First-principles data

- trigonal Te in P3121, -2.4% biaxial strain in the (0001) plane, other dimensions held: PBE+D3 lowest ω_opt(Γ) (< 0 if imaginary) 73.53 cm-1
- NiPdPtRu in No. 47, lattice fixed to that of FePtPdNi: PBE near-Fermi-level density of states (DOS, window half-width ≈ 0.2 eV) 1.495 states/eV per atom, mean carrier speed at the Fermi energy 3.011 10⁵ m/s, maximum atom-resolved spin moment 0.000 Bohr magnetons
- O3-NaO2Rh, biaxially strained by +1.5% in the (0001) plane: PBEsol mean atomic volume 10.9 Å³ per atom [observed: unstrained NaO2Rh (R-3m): volume = 10.75 Å³/atom (diffraction)]
- NaBiTi2O6 in P4mm: HSE06 calculated band-gap energy 4.06 eV [observed: NaBiTi2O6 (alloy, R3c): band gap = 3.26 eV (diffuse reflectance)]
- Cu3Au-type InLa3, biaxially strained by +2% in the (110) plane: MACE-MPA-0 (machine-learned potential) lowest ω_opt(Γ) (< 0 if imaginary) 37.15 cm-1
- ordered GaSe0.5S0.5, two-dimensional (2D) nanosheet, +3% equibiaxial in-plane strain: PBE+D3(BJ) elastic strain energy 15.27 meV per atom, average in-plane stress (tensile positive) 2.586 N/m
- AlCNi3 in No. 221: PBEsol mean atomic volume 10.4 Å³ per atom
- Pb7S4Se3 in R3m: r²SCAN (remark: doubtful: it includes the strain energy of another functional's geometry) energy measured from that of the R-3m ordering with an unlike-pair fraction of 29% 0.032 meV per atom
- S2V, two-dimensional (2D) nanosheet, +1.5% in-plane uniaxial strain perpendicular to the shortest lattice vector: PBEsol workfunction 5.48 eV
- C4MoNVW3 in No. 8, +2.25% uniaxial deformation along [100]: PBEsol near-Fermi-level density of states (DOS, window half-width ≈ 0.2 eV) 0.163 states/eV per atom, elastic strain energy 11.93 meV per atom, uniaxial stress (+ tensile, − compressive) 17.00 GPa
- In6TeSSe4, sheet, +0.8% uniaxial strain in its plane, at right angles to a shortest lattice vector: PBEsol (remark: doubtful) ionisation energy 5.63 eV
- CoFe2Mn in No. 166, -1% uniaxial deformation along [11-20]: PBE (remark: doubtful) magnetic moment 0.95 μB/atom
- ordered Mg0.2Zn0.8O in No. 119, -2.25% uniaxial deformation along [001]: rigid-ion Morse (force field) mean atomic volume 11.7 Å³ per atom
- ordered Sr0.5Ca0.5ZrO3 in No. 225: PBEsol compression modulus 166 GPa
- ordered Sn0.5Si0.5O2 in No. 7, biaxially strained by +1% in the (001) plane: rigid-ion Morse (force field) (remark: doubtful: it relaxed to a cell whose proportions differ from the given one's by over 8%) mean atomic volume 16.8 Å³ per atom
- GeSb2Se2Te2 in No. 166: r²SCAN mean atomic volume 27.3 Å³ per atom
- Hf5Zr2N7 in C2/m, at 9 GPa: r²SCAN near-Fermi-level density of states (DOS, window half-width ≈ 0.4 eV) 0.280 states/eV per atom
- GeN2OSi in No. 9: PBEsol mean atomic volume 12.9 Å³ per atom
- GeO6Si2 in No. 5: PBE unit-cell edge length a 8.807 Å, b-axis lattice constant 5.005 Å, c-axis lattice parameter 5.576 Å, density 3.038 g/cm3, mean NN distance 1.645 Å, lattice parameter β (conventional cell) 90.69 degrees
- Bi2MnS4, two-dimensional (2D) nanosheet, +0.5% equibiaxial in-plane strain: AM05 EA 4.53 eV
- Ir4NiSi10 in No. 87: MACE-MPA-0 (machine-learned potential) modulus of rigidity (Hill average) 34.23 GPa, Hill Young's modulus EH 96.59 GPa, second-order elastic constant C11 218.7 GPa, second-order elastic constant C12 155.9 GPa, second-order elastic constant C13 166.1 GPa, second-order elastic constant C33 217.3 GPa
- HgNPSi in No. 156, +0.75% uniaxial deformation along [11-20]: PBE elastic strain energy 0.323 meV per atom, uniaxial stress (+ tensile, − compressive) 0.858 GPa
- MoS4Ti in No. 187: rev-vdW-DF2 (remark: doubtful) near-Fermi-level density of states (DOS, window half-width ≈ 0.2 eV) 0.191 states/eV per atom
- ordered Sc0.6Al0.2Ga0.2N in No. 44, (010) plane strained biaxially by +2.25%, remaining dimensions unchanged: PBE (remark: doubtful) mean electronic dielectric constant ε∞ 9.218, n∞ (orientational average) 3.036
- CuMgO2 in No. 187: PBE mean atomic volume 11.2 Å³ per atom
- Al8Fe4Th in No. 139: PET-OMat-S (machine-learned potential) (remark: without LO-TO splitting) highest phonon wavenumber at q = 0 (without LO–TO splitting) 349 cm-1
- MoP in No. 187: revPBE near-Fermi-level density of states (DOS, window half-width ≈ 0.2 eV) 0.410 states/eV per atom, mean carrier speed at the Fermi energy 5.971 10⁵ m/s
- CeCo4Si4Y in No. 12, biaxially strained by -2% in the (001) plane: LDA (remark: doubtful) near-Fermi-level density of states (DOS, window half-width ≈ 0.2 eV) 0.851 states/eV per atom
- ScAgBr4 in P2/m, -1.6% uniaxial strain along [001]: PBE+D3(BJ) mean atomic volume 27.9 Å³ per atom
- MgZn5O6 in P3m1, +2% biaxial strain in the (0001) plane: rigid-ion Morse (force field) mean atomic volume 11.8 Å³ per atom
- 2H-Se2W, +1% uniaxial deformation along [11-20]: CHGNet 0.3.0+D3(BJ) (machine-learned potential) mean atomic volume 20.1 Å³ per atom [observed: unstrained Se2W (P63/mmc): volume = 20.15 Å³/atom (diffraction)]
- NbReV2Zr2 in No. 12, biaxially strained by -1.5% in the (010) plane: PBEsol first-shell Re bond distance (max.) 2.587 Å, (010) out-of-plane strain 1.788 %